Simulation summary

[PBEsol] Na₂TaNO₆ in #155: crystallographic density Dx = 3.881 g/cc, average nearest-neighbor distance ⟨dNN⟩ = 1.679 angstrom, cell parameter a = 5.601 angstrom, lattice parameter c = 15.92 angstrom, average Ta-site bond length (3 nearest neighbors) = 1.806 angstrom
[PBEsol] cubic BaTiO₃: crystallographic density Dx = 6.179 g/cc, average nearest-neighbor distance ⟨dNN⟩ = 2.151 angstrom, cell parameter a = 3.972 angstrom, average Ba-site bond length (12 nearest neighbors) = 2.809 angstrom [experimental value: density = 6 g/cm³ (cubic perovskite), a = 4.012 Å (cubic perovskite, above 200 C)]
[PBEsol] Ba2STe in R-3m: crystallographic density Dx = 4.950 g/cc, average nearest-neighbor distance ⟨dNN⟩ = 3.266 angstrom, cell parameter a = 4.673 angstrom, lattice parameter c = 23.12 angstrom, average Ba-site bond length (6 nearest neighbors) = 3.318 angstrom
[PBEsol] Ba₂CoZnS₄ in #123: crystallographic density Dx = 4.165 g/cc, average nearest-neighbor distance ⟨dNN⟩ = 2.404 angstrom, cell parameter a = 4.417 angstrom, lattice parameter c = 10.77 angstrom, average Ba-site bond length (8 nearest neighbors) = 3.209 angstrom
[PBEsol] ZrWGe₂ in #59: crystallographic density Dx = 10.48 g/cc, average nearest-neighbor distance ⟨dNN⟩ = 2.640 angstrom, cell parameter a = 4.587 angstrom, unit-cell parameter b = 5.901 angstrom, lattice parameter c = 4.919 angstrom, average W-site bond length (10 nearest neighbors) = 2.838 angstrom
[r2SCAN] Ta2Se5 in Cmmm: crystallographic density Dx = 6.321 g/cc, average nearest-neighbor distance ⟨dNN⟩ = 2.502 angstrom, cell parameter a = 5.136 angstrom, unit-cell parameter b = 15.56 angstrom, lattice parameter c = 4.977 angstrom, average distance from the Se site to the atoms in its nearest-neighbour shell = 2.541 angstrom
[PBEsol] Al₃PAs₂ in #186: crystallographic density Dx = 3.287 g/cc, average nearest-neighbor distance ⟨dNN⟩ = 2.412 angstrom, cell parameter a = 3.957 angstrom, lattice parameter c = 19.51 angstrom, average Al-site bond length (4 nearest neighbors) = 2.429 angstrom
[PBEsol] Pb2AlTaO6 in P4/mmm: crystallographic density Dx = 9.804 g/cc, average nearest-neighbor distance ⟨dNN⟩ = 2.083 angstrom, cell parameter a = 3.946 angstrom, lattice parameter c = 7.815 angstrom, average Pb-site bond length (12 nearest neighbors) = 2.788 angstrom
[PBEsol] Sn3GeO8 in I-42m: crystallographic density Dx = 7.088 g/cc, average nearest-neighbor distance ⟨dNN⟩ = 1.938 angstrom, cell parameter a = 4.953 angstrom, lattice parameter c = 10.63 angstrom, average distance from the Sn site to the atoms in its nearest-neighbour shell = 2.106 angstrom
[r2SCAN] Pb₂ZrTiO₆ in #160: crystallographic density Dx = 7.970 g/cc, average nearest-neighbor distance ⟨dNN⟩ = 2.061 angstrom, cell parameter a = 5.737 angstrom, lattice parameter c = 14.24 angstrom, average Zr-site bond length (6 nearest neighbors) = 2.110 angstrom
[r²SCAN+rVV10] HfSi₂C₃ in #156: crystallographic density Dx = 6.588 g/cc, average nearest-neighbor distance ⟨dNN⟩ = 1.869 angstrom, cell parameter a = 2.912 angstrom, lattice parameter c = 9.289 angstrom, average distance from the Hf site to the atoms in its nearest-neighbour shell = 2.245 angstrom
[PBEsol] Cs₂CdSe₂O₆ in #166: crystallographic density Dx = 5.176 g/cc, average nearest-neighbor distance ⟨dNN⟩ = 2.045 angstrom, cell parameter a = 5.826 angstrom, lattice parameter c = 20.70 angstrom, average Cs-site bond length (9 nearest neighbors) = 3.189 angstrom [experimental value: a = 5.825, c = 20.801 Å (298 K, diffraction)]